* Mg₅CdS₆ (C2/m, No. 12): evGW0 calculated band gap 3.88 eV
* BiSb₃Te₆ (Cm, No. 8): r2SCAN+rVV10 calculated band gap 0.37 eV; vs measured: BiSb3Te6 (alloy, R-3m): band gap 0.17 eV (FTIR absorption edge)
* Rb2CdGeSe4 (I-42m): HSE06 hybrid DFT calculated band gap 2.80 eV
* Ba₃Fe₂WO₉ (P6₃/mmc, No. 194): HSE06 hybrid DFT calculated band gap 2.88 eV
* SrY₄O₆ (Cmcm, No. 63): r2SCAN meta-GGA calculated band gap 0.00 eV
* orthorhombic MgB₁₂C₂: HSE06 hybrid DFT calculated band gap 2.94 eV
* LiCa₂CuN₂ (P4₂/mnm, No. 136): HSE06 hybrid DFT calculated band gap 2.12 eV
* Rb₂Ga₂B₂P₄O₁₆(OH)₂ (P1, No. 1): HSE06 hybrid DFT calculated band gap 7.00 eV
* breyite (CaSiO₃) (P1̄, No. 2): HSE06 hybrid DFT calculated band gap 6.56 eV
* double perovskite Sr₂SmSbO₆: DD-RSH-CAM (remark: 4f levels left out) calculated band gap 7.16 eV
* ordered Mg₀.₅Hg₀.₅F₂ (P2₁/c, No. 14): HSE06 hybrid DFT calculated band gap 4.28 eV
* Na₂CdSiO₄ (I4̄2m, No. 121): HSE06 hybrid DFT calculated band gap 3.72 eV
* MgZnSnO₄ (Imma, No. 74): G0W0 with spin-orbit coupling calculated band gap 4.63 eV
* thortveitite-type Mg₂As₂O₇ (C2/m, No. 12): DD-r2SCANH with spin-orbit coupling calculated band gap 7.56 eV
* NaPaO3 (Pm-3m): r2SCAN+rVV10 calculated band gap 3.32 eV
* Ca₂BiO₂(AsO₄) (Cmc2₁, No. 36): G0W0 with spin-orbit coupling calculated band gap 5.04 eV
* Cs₃AgTe₂ (R3̄c, No. 167): DD-r2SCANH with spin-orbit coupling calculated band gap 3.48 eV
* Ga₂BiP (I4̄2d, No. 122), start: HSE06: GW (G0W0@HSE06) calculated band gap 0.65 eV
* Rb₂HgSnS₄ (I4̄, No. 82), spin-restricted: HSE06 hybrid DFT calculated band gap 2.34 eV
* BiGa₈Ge₃Br₃₂ (C2/m, No. 12): HSE06 hybrid DFT calculated band gap 1.54 eV
* Sb₂OSe₂ (C2/m, No. 12): HSE06+D3 calculated band gap 1.25 eV
* Ca₅Pb₂SnBr₁₆ (Cm, No. 8): HSEsol calculated band gap 3.68 eV
* MgBe₂As₂ (P3̄m1, No. 164): HSE06 hybrid DFT calculated band gap 0.96 eV
* Cd2P2O7 (P-1): HSE06 hybrid DFT calculated band gap 4.75 eV
* CoCd₁₂As₂₃ (P1, No. 1): HSE06 hybrid DFT calculated band gap 0.83 eV
* La₄Sn₂O (I4/mmm, No. 139): r2SCAN+rVV10 calculated band gap 0.00 eV
* Cd₈GeSi₈Sb₁₄O (C2, No. 5), spin-restricted: HSEsol calculated band gap 0.97 eV
* Pd₈RuSe₁₅ (R3, No. 146): HSE06 hybrid DFT calculated band gap 0.00 eV
* Bi₁₇Sc₆O₃₃(BO₃) (P1, No. 1): r2SCANh calculated band gap 3.47 eV
* CuPtTe4 (P2/m): r2SCAN meta-GGA calculated band gap 0.00 eV
* C₆H₆ON₂S₂ (P2₁, No. 4): HSE06 hybrid DFT calculated band gap 2.65 eV
* zircon-type ScAsO₄: HSE06 hybrid DFT calculated band gap 6.00 eV